First-principles data

Compound & Symmetry & Case & Theory & Result & experiment \\
\hline
monoclinic InSbTe$_3$ & P2$_1$/m & - & r2SCAN+rVV10 & theoretical band gap 0.0 eV & - \\
4H-SnS2 & P63mc & Mn on Sn's site & the study of a defect (r2SCAN+rVV10, against HSE06's band edges) & defect's formation energy in mid-gap, under the growth that favours it 0.28 eV & - \\
D03 Fe$_3$Si & - & - & r2SCAN meta-GGA & net moment 1.6 μB/atom & saturation moment per atom 1.2 μB (saturation magnetization) \\
Zr10Al3Sb3 & P-62m & - & r2SCAN+rVV10 & energy of formation -0.7 eV/atom & - \\
AcGaN & R-3m & - & r2SCAN meta-GGA & volume 21 Å³/atom & - \\
monoclinic CoAl$_2$Si$_2$ & C2/m & (001) slab, spin-paired calculation & r2SCAN meta-GGA & work function 5.1 eV & - \\
trigonal AlGeSe$_3$ & P$\bar{3}$1m & - & DD-r2SCANH with spin-orbit coupling & theoretical band gap 2.5 eV & - \\
tetragonal Au$_2$GaBO$_4$ & I$\bar{4}$ & - & r2SCAN meta-GGA & volume 11 Å³/atom & - \\
tetragonal RbNa$_8$Ag$_4$ & I4/mmm & (110) slab & r2SCAN meta-GGA & adsorption energy of H by r2SCAN -0.281 eV; adsorption energy of CO by r2SCAN -0.25 eV; adsorption energy of H less that of CO by r2SCAN -0.03 eV & - \\
trigonal LaAl$_2$Ge$_2$ & P$\bar{3}$m1 & - & r2SCAN meta-GGA & energy of formation -0.6 eV/atom & - \\
orthorhombic Zr$_4$BN$_2$ & Cmcm & (001) slab & r2SCAN meta-GGA & work function 3.5 eV & - \\
tetragonal BeZnSi$_2$As$_4$ & I$\bar{4}$ & - & HSE06 hybrid DFT & theoretical least direct gap 1.77 eV; theoretical band gap with spin-orbit coupling 1.66 eV; density 4.42 g/cm³; energy above competing phases 13 meV/atom & - \\